DFT results

According to r2SCAN, Ca2BN2Cl [R-3m, #166] has a V/N of 18 Å³ per atom. Experimentally, Ca2BN2Cl (Pnma) has a volume of 16.94 Å³/atom (diffraction).
At the SevenNet-l3i5 (machine-learned potential) level, intermetallic WRu3 [P6_3/mmc, #194] shows a V/N of 14 Å³ per atom.
At the MS2 level, Hf2AlB6 [P6/mmm] shows a V/N of 9 Å³ per atom.
According to HSE06, intermetallic Ir2PtNi [I-4m2, #119] (under biaxial strain of +1.5% in the (001) plane) has a V/N of 14 Å³ per atom.
According to PBEsol, SnSiC [P-3m1, #164] (+1.5% axial strain in the [1-100] direction) has a V/N of 18 Å³ per atom.
At the LDA level, A15 Nb3Pt [Pm-3n] shows a V/N of 16 Å³ per atom. When it is measured, the volume is 17.16 Å³/atom (diffraction).
At the PBEsol level, Al3NP2 [P6_3mc, #186] shows a V/N of 17 Å³ per atom.
At the SevenNet-l3i5 (machine-learned potential) level, C3Si [Pmma, #51] (remark: doubtful: it relaxed to a cell whose proportions differ from the given one's by over 8%) shows a V/N of 8 Å³ per atom.
According to LDA, CdSnSb2 [I-42d] has a V/N of 33 Å³ per atom.
At the BLYP level, intermetallic Ti5Mo [P4/mmm, #123] shows a V/N of 17 Å³ per atom.
At the r2SCAN level, ZnLi2SiS4 [Pmn2_1, #31] shows a V/N of 19 Å³ per atom.
According to MACE-MPA-0 (machine-learned potential), Y6Sb3TeSe2 [C2/m, #12] has a V/N of 28 Å³ per atom.
According to HSE06, Mg2SrP2O8 [P-3, #147] has a V/N of 14 Å³ per atom.
According to HSEsol, β-HgS [F-43m] has a V/N of 25 Å³ per atom. Measurements on HgS (F-43m) find a volume of 25.05 Å³/atom (diffraction).
At the HSE06 level, Co2Ca2BSi [Immm, #71] (under biaxial strain of -2% in the (100) plane) shows a V/N of 17 Å³ per atom.
According to LDA, Sn3TeSeI2 [Cm, #8] has a V/N of 33 Å³ per atom.
According to LDA, rock-salt YAs [Fm-3m, #225] has a V/N of 23 Å³ per atom. When it is measured, the volume is 24.21 Å³/atom (diffraction).
At the PBEsol level, Y2Ag2Se3S [Cm] (at 2 GPa) shows a V/N of 23 Å³ per atom.
At the r2SCAN level, intermetallic HfIrPtNi [Pmmm, #47] shows a V/N of 15 Å³ per atom.
According to PET-OMat-S (machine-learned potential), TiRu [P4/mmm] has a V/N of 15 Å³ per atom. Experiment gives TiRu (Pm-3m) a volume of 14.47 Å³/atom (diffraction).
According to HSE06, CsKS (cesium potassium sulfide) [P4_2/mmc, #131] has a V/N of 40 Å³ per atom.
At the PET-OMat-S (machine-learned potential) level, LuCoSi (lutetium cobalt silicide) [P4/nmm, #129] shows a V/N of 16 Å³ per atom.
According to Stillinger-Weber (force field), ordered CdS0.25Se0.75 [Pmn2_1, #31] (6 GPa) has a V/N of 25 Å³ per atom.
At the MACE-MPA-0 (machine-learned potential) level, Ti3SbGa2N2 [P3m1] shows a V/N of 15 Å³ per atom.
According to HSE06, CdPbS2 (cadmium lead sulfide) [R3m, #160] has a V/N of 30 Å³ per atom.
At the PBEsol level, BaSr2Zn3O6 (barium strontium zinc oxide) [C2, #5] (6 GPa) shows a V/N of 15 Å³ per atom.
At the PBEsol level, cubic Laves phase Cr2Nb (+1.6% axial strain in the [001] direction) shows a V/N of 14 Å³ per atom. Measurements on unstrained Cr2Nb (Fd-3m) find a volume of 14.13 Å³/atom (diffraction).
At the PBEsol level, Ba2RuInO6 (barium ruthenium indium oxide) [Fm-3m, #225] (under biaxial strain of +1% in the (111) plane) (remark: not the ground state) shows a V/N of 14 Å³ per atom. In experiments on unstrained Ba2RuInO6 (P-3m1), the volume is 14.34 Å³/atom (diffraction).
According to PET-OMat-S (machine-learned potential), ZnAg2SiTe4 [I-4, #82] has a V/N of 31 Å³ per atom.
At the LDA level, Ag4CaAs2 (silver calcium arsenide) [R-3m, #166] shows a V/N of 19 Å³ per atom.
At the HSE06 level, intermetallic SrPd7 [Fm-3m, #225] shows a V/N of 17 Å³ per atom.
According to r²SCAN+SOC, LaPtSi (lanthanum platinum silicide) [I4_1md, #109] (under biaxial strain of -1% in the (001) plane) has a V/N of 22 Å³ per atom.